tungsten telluride, nanosheet
functional: DFT-PBE
lattice parameter a: 3.489 Å
lattice parameter b: 6.312 Å
mean nearest-neighbour (NN) spacing: 2.755 Å
geometric thickness (center to center of the outermost atoms): 4.180 Å
shortest center-to-vertex distance in the Te coordination polyhedron: 2.716 Å
largest Te–ligand distance in the first coordination shell: 2.837 Å

Hf3TiN4 (R-3m), +3% biaxial strain in the (0001) plane
functional: DFT-PBEsol
lattice parameter a: 3.230 Å
length of lattice vector c: 29.85 Å
calculated density: 11.81 g/cm^3
mean nearest-neighbour (NN) spacing: 2.233 Å
shortest center-to-vertex distance in the Ti coordination polyhedron: 2.207 Å
largest Ti–ligand distance in the first coordination shell: 2.207 Å

Ge3Hf3N8 (R-3m, #166)
functional: DFT-PBEsol
lattice parameter a: 6.147 Å
length of lattice vector c: 14.89 Å
calculated density: 8.846 g/cm^3
mean nearest-neighbour (NN) spacing: 1.971 Å

GeIn2S2Te2 (R3m, #160), P = 1.5 GPa
functional: rVV10
lattice parameter a: 3.751 Å
length of lattice vector c: 44.64 Å
calculated density: 5.693 g/cm^3
mean nearest-neighbour (NN) spacing: 2.749 Å
mean radius of the first coordination shell around the indium site: 2.909 Å

ordered Cd0.8Zn0.2Se0.2S0.8 (Cm, #8), [010] axis strained uniaxially by +1.2%
functional: DFT-PBEsol
lattice parameter a: 13.51 Å
lattice parameter b: 4.115 Å
length of lattice vector c: 9.998 Å
calculated density: 4.975 g/cm^3
mean nearest-neighbour (NN) spacing: 2.456 Å
shortest center-to-vertex distance in the Se coordination polyhedron: 2.604 Å

LaNi8Zn3 intermetallic (I41/amd, #141)
functional: DFT-PBE
lattice parameter a: 9.976 Å
length of lattice vector c: 6.444 Å

ruthenium cobalt silicide (RuCoSi4) (R-3m, #166)
functional: DFT-r2SCAN
lattice parameter a: 3.716 Å
length of lattice vector c: 20.56 Å
calculated density: 5.517 g/cm^3
mean nearest-neighbour (NN) spacing: 2.304 Å
shortest center-to-vertex distance in the Co coordination polyhedron: 2.248 Å
largest Co–ligand distance in the first coordination shell: 2.316 Å

AlAs2Ga2P (Pm, #6)
functional: DFT-r2SCAN
lattice parameter a: 6.858 Å
lattice parameter b: 3.960 Å
length of lattice vector c: 9.698 Å
calculated density: 4.379 g/cm^3
mean nearest-neighbour (NN) spacing: 2.402 Å
angle β between the conventional lattice vectors a and c: 90.03 deg

zirconium tantalum vanadium nitride (ZrTa2VN4) (Cmmm, #65), P = 3 GPa
functional: DFT-PBE
lattice parameter a: 6.160 Å
lattice parameter b: 8.743 Å
length of lattice vector c: 3.120 Å
calculated density: 11.07 g/cm^3
mean nearest-neighbour (NN) spacing: 2.155 Å
⟨d⟩ from the V site to its 6 NNs: 2.126 Å

BGaP2 (P-4m2, #115)
functional: DFT-PBEsol
lattice parameter a: 3.470 Å
length of lattice vector c: 5.131 Å
calculated density: 3.828 g/cm^3
mean nearest-neighbour (NN) spacing: 2.102 Å
shortest center-to-vertex distance in the Ga coordination polyhedron: 2.290 Å
largest Ga–ligand distance in the first coordination shell: 2.290 Å

silicon dioxide (Cmcm, #63)
functional: DFT-r2SCAN
lattice parameter a: 9.591 Å
lattice parameter b: 10.35 Å
length of lattice vector c: 8.997 Å
calculated density: 1.788 g/cm^3
mean nearest-neighbour (NN) spacing: 1.604 Å
shortest center-to-vertex distance in the O coordination polyhedron: 1.598 Å
lab value: SiO2 (amorphous, fused quartz fiber): density 2.2 g/cm³

ScZrGa2 (Pmmm), +1% biaxial strain in the (001) plane
functional: DFT-PBEsol
lattice parameter a: 3.074 Å
lattice parameter b: 3.964 Å
length of lattice vector c: 5.986 Å
calculated density: 6.274 g/cm^3
mean nearest-neighbour (NN) spacing: 2.917 Å
shortest center-to-vertex distance in the Sc coordination polyhedron: 2.913 Å

strontium magnesium vanadium oxide (SrMgVO4) (I4mm, #107), P = 5 GPa
functional: DFT-PBE
lattice parameter a: 3.717 Å
length of lattice vector c: 11.95 Å
calculated density: 4.566 g/cm^3
mean nearest-neighbour (NN) spacing: 1.957 Å
shortest center-to-vertex distance in the O coordination polyhedron: 1.845 Å
largest O–ligand distance in the first coordination shell: 2.006 Å

α-germanium monoselenide (Pnma, #62), (100) biaxial strain, ε = +1%
functional: rVV10
lattice parameter a: 11.25 Å
lattice parameter b: 3.991 Å
length of lattice vector c: 4.530 Å
calculated density: 4.952 g/cm^3
mean nearest-neighbour (NN) spacing: 2.612 Å
shortest center-to-vertex distance in the Ge coordination polyhedron: 2.612 Å
lab value: GeSe (Pnma): a = 10.842, b = 3.839, c = 4.395 Å (295 K, powder XRD, on the paper's own axes); unstrained GeSe (orthorhombic, Pnma): density 5.6 g/cm³ (298 K)

ordered CrTa0.5Nb0.5O4 (Imm2, #44)
functional: DFT-PBEsol
lattice parameter a: 6.570 Å
lattice parameter b: 6.578 Å
length of lattice vector c: 5.954 Å
calculated density: 6.528 g/cm^3
mean nearest-neighbour (NN) spacing: 1.935 Å

ScAl2N3 (P3m1), +1% biaxial strain in the (0001) plane
functional: DFT-PBEsol
lattice parameter a: 3.225 Å
length of lattice vector c: 7.914 Å
calculated density: 3.284 g/cm^3
mean nearest-neighbour (NN) spacing: 1.929 Å
shortest center-to-vertex distance in the N coordination polyhedron: 1.894 Å
largest N–ligand distance in the first coordination shell: 2.129 Å

ordered Ta0.5Nb1.5CN (C2/m, #12)
functional: DFT-PBE
lattice parameter a: 10.46 Å
lattice parameter b: 3.140 Å
length of lattice vector c: 5.463 Å
calculated density: 9.641 g/cm^3
mean nearest-neighbour (NN) spacing: 2.199 Å
angle β between the conventional lattice vectors a and c: 100.8 deg

GeFe2O4 (Fd-3m), spins ferromagnetic
functional: DFT-PBEsol
lattice parameter a: 8.342 Å
calculated density: 5.682 g/cm^3
mean nearest-neighbour (NN) spacing: 1.875 Å
lab value: GeFe2O4 (spinel, Fd-3m): a = 8.409 Å (natural brunogeierite), density 5.51 g/cm³ (X-ray density, natural brunogeierite)

Cu5CoSn2 intermetallic (Pmm2, #25), P = 5 GPa
functional: DFT-PBE
lattice parameter a: 4.275 Å
lattice parameter b: 5.323 Å
length of lattice vector c: 4.803 Å
calculated density: 9.329 g/cm^3
mean nearest-neighbour (NN) spacing: 2.585 Å
shortest center-to-vertex distance in the Cu coordination polyhedron: 2.558 Å

Zr2NbN3 (Immm), -1.2% biaxial strain in the (001) plane
functional: DFT-PBE
lattice parameter a: 3.165 Å
lattice parameter b: 4.476 Å
length of lattice vector c: 9.740 Å
calculated density: 7.639 g/cm^3
mean nearest-neighbour (NN) spacing: 2.237 Å
shortest center-to-vertex distance in the Nb coordination polyhedron: 2.238 Å

rhombohedral aluminium carbide (R-3m, #166), (0001) biaxial strain, ε = +0.8%
functional: DFT-PBE
lattice parameter a: 3.381 Å
length of lattice vector c: 25.06 Å
calculated density: 2.891 g/cm^3
mean nearest-neighbour (NN) spacing: 1.980 Å
shortest center-to-vertex distance in the C coordination polyhedron: 1.927 Å
largest C–ligand distance in the first coordination shell: 2.193 Å
lab value: unstrained Al4C3 (9R, R-3m): a = 3.33, c = 24.89 Å (X-ray diffraction); unstrained Al4C3 (R-3m): density 2.99 g/cm³ (specific gravity)

Sc2InN3 (C2/m)
functional: DFT-PBEsol
lattice parameter a: 16.61 Å
lattice parameter b: 3.212 Å
length of lattice vector c: 5.560 Å
calculated density: 5.851 g/cm^3
mean nearest-neighbour (NN) spacing: 2.234 Å
angle β between the conventional lattice vectors a and c: 109.1 deg

CdGa2SnO6 (P-3m1), +2% biaxial strain in the (0001) plane
functional: PBE+D3(BJ)
lattice parameter a: 3.318 Å
length of lattice vector c: 12.88 Å
calculated density: 6.309 g/cm^3
mean nearest-neighbour (NN) spacing: 1.985 Å
shortest center-to-vertex distance in the Cd coordination polyhedron: 2.295 Å
largest Cd–ligand distance in the first coordination shell: 2.295 Å

B1 strontium monoselenide
functional: DFT-r2SCAN
lattice parameter a: 6.277 Å
calculated density: 4.473 g/cm^3
mean nearest-neighbour (NN) spacing: 3.139 Å
shortest center-to-vertex distance in the Se coordination polyhedron: 3.139 Å
largest Se–ligand distance in the first coordination shell: 3.139 Å
lab value: a = 6.23 Å (cF8), density 4.53 g/cm³ (NaCl type, calculated (X-ray) density)

Pd3Pb2S2 (R-3m), -1% uniaxial strain along [11-20]
functional: DFT-PBEsol
lattice parameter a: 5.946 Å
length of lattice vector c: 13.85 Å
calculated density: 9.441 g/cm^3
mean nearest-neighbour (NN) spacing: 2.497 Å
shortest center-to-vertex distance in the Pd coordination polyhedron: 2.334 Å
largest Pd–ligand distance in the first coordination shell: 2.336 Å
lab value: unstrained Pd3Pb2S2 (laflammeite, monoclinic): density 9.41 g/cm³ (natural mineral, calculated from X-ray cell)

D022 vanadium trialuminide
functional: DFT-PBEsol
lattice parameter a: 3.740 Å
length of lattice vector c: 8.249 Å
calculated density: 3.797 g/cm^3
mean nearest-neighbour (NN) spacing: 2.644 Å
lab value: a = 3.78, c = 8.321 Å (diffraction)

BiSb3Te6, nanosheet
functional: DFT-PBEsol
lattice parameter a: 4.261 Å
lattice parameter b: 7.394 Å
mean nearest-neighbour (NN) spacing: 3.009 Å
geometric thickness (center to center of the outermost atoms): 7.409 Å
shortest center-to-vertex distance in the Te coordination polyhedron: 2.946 Å
largest Te–ligand distance in the first coordination shell: 3.199 Å

cobalt nickel boride (CoNi2B3) (Amm2, #38), (001) biaxial strain, ε = +1%
functional: DFT-PBE
lattice parameter a: 9.053 Å
lattice parameter b: 2.960 Å
length of lattice vector c: 7.242 Å
calculated density: 7.145 g/cm^3
mean nearest-neighbour (NN) spacing: 1.939 Å
shortest center-to-vertex distance in the Co coordination polyhedron: 2.091 Å

ordered Ge1.5Si1.5N4 (P-6, #174), (0001) biaxial strain, ε = +1.2%
functional: DFT-PBEsol
lattice parameter a: 7.929 Å
length of lattice vector c: 2.980 Å
calculated density: 4.239 g/cm^3
mean nearest-neighbour (NN) spacing: 1.776 Å
shortest center-to-vertex distance in the Si coordination polyhedron: 1.749 Å
largest Si–ligand distance in the first coordination shell: 1.761 Å

YInN2 (P-3m1)
functional: DFT-PBEsol
lattice parameter a: 3.381 Å
length of lattice vector c: 16.29 Å
calculated density: 7.162 g/cm^3
mean nearest-neighbour (NN) spacing: 2.372 Å
shortest center-to-vertex distance in the In coordination polyhedron: 2.358 Å
largest In–ligand distance in the first coordination shell: 2.360 Å

ordered Na0.5Li0.5Te (P63/mmc, #194), (0001) biaxial strain, ε = +1.5%
functional: DFT-PBEsol
lattice parameter a: 4.847 Å
length of lattice vector c: 11.06 Å
calculated density: 4.207 g/cm^3
mean nearest-neighbour (NN) spacing: 3.002 Å
shortest center-to-vertex distance in the Li coordination polyhedron: 3.096 Å
largest Li–ligand distance in the first coordination shell: 3.096 Å

coccinite (mercury(II) iodide), (001) biaxial strain, ε = -1.2%
functional: PBE+D3(BJ)
lattice parameter a: 4.358 Å
length of lattice vector c: 12.55 Å
calculated density: 6.330 g/cm^3
mean nearest-neighbour (NN) spacing: 2.830 Å
shortest center-to-vertex distance in the I coordination polyhedron: 2.830 Å
largest I–ligand distance in the first coordination shell: 2.830 Å
lab value: unstrained HgI2 (red, tetragonal (C13), P42/nmc): a = 4.361 Å; unstrained HgI2 (α, tetragonal, red, P42/nmc): density 6.36 g/cm³ (293 K)